First-principles data

Formula; Symmetry; Case; experimental value; Functional; Remark; Volume [Å³/atom]
B3 ZnO; -; +1.6% biaxial strain in the (110) plane; unstrained ZnO (P63mc): volume = 11.90 Å³/atom (293 K, diffraction); MACE-MPA-0 (machine-learned potential); -; 12.6
Mg4MnSe2Te3; Imm2; -; -; DFT (PBEsol); not the ground state; 29.7
Ba₂IrZnN; No. 123; -; -; r2SCAN meta-GGA; -; 25.4
Na₂PbCl₆; No. 164; -; -; HISS+SOC; -; 33.3
L21 Co₂MnGa; -; -; -; SevenNet-l3i5 (machine-learned potential); -; 11.7
RaSr₂Se₃; No. 164; -1% biaxial strain in the (11-20) plane; -; vdW-DF2; -; 35.5
TiS; No. 187; -; TiS (R-3m): volume = 14.86 Å³/atom (diffraction); r2SCAN+rVV10; -; 14.8
TiReSeTe₃; No. 156; -; -; rVV10; -; 26.2
NbZrCN; R3m; -; -; DFT-LDA; -; 11.3
CuAl₆Si₂; No. 189; -; -; MS-B86bl; -; 15.8
Sc2NbPt6Ni3; C2/m; -; -; r2SCAN meta-GGA; -; 14.6
Ti₆RhNi; No. 200; -; -; DFT (PBEsol); -; 14.8